TaNbP2 in Imm2, neutral P vacancy (next to 4 Nb and 2 Ta), under -2% of biaxial strain in the (001) plane ({001} on the underlying tetragonal axes), 36-atom cell, from the pure elements | PET-OMat-S+D3(BJ) (machine-learned potential) | energy of formation 4.45 eV
CaC2-II in C2/c, P substituting for C, 1 in 16 | r2SCAN+rVV10 | theoretical max. energy gap near EF 1.699 eV | theoretical energy separation between the highest filled and lowest empty states 0.000 eV
Pb4SnS5(010) surface in Immm, no. 71, 5.8 Å thick | MACE-MPA-0 (machine-learned potential) | surface formation energy 0.08 J/m2
ordered Sn0.25Si0.75(11-20) surface in R3m, no. 160, 8.1 Å layer with hydrogen surface passivation | HSE06@PBE | theoretical band gap 1.76 eV
TiNbAl6 in C2/m, no. 12, neutral Vac_Al (next to 8 Al, 2 Nb and 2 Ti), supercell size: 24 atoms | GGA-PBEsol | average DOS within approximately ±0.4 eV of the Fermi level 0.489 states/eV per atom
AcOCl in P4/nmm | LDA | theoretical band gap 4.01 eV
cobalt ditelluride, thin film exposing the (010) face, film thickness ~9 Å | GGA-PBE | workfunction 4.71 eV
wurtzite InAs in P63mc, (11-20) surface, 12.9 Å film | GGA-PBE | EA 4.20 eV; vs experiment: InAs (F-43m): electron affinity 4.9 eV
NaGaTe2 in I4/mcm, (101) surface, 10.4 Å film | HSE06@PBE | ionization energy 5.33 eV
HfZrCN in Pmn21, no. 31, neutral Vac_Zr, supercell size: 32 atoms | GGA-PBE | mean outward displacement of first-shell atoms from the defect site 0.105 Å | largest atomic shift in the host crystal 0.159 Å
LiO in P-62m, neutral Li vacancy (site 1 of 2), 36-atom cell, Li-rich | WC | energy of formation 3.45 eV
BeGa2Ti3 in P-3m1, no. 164 | GGA-PBEsol | V/N 14.4 A^3/atom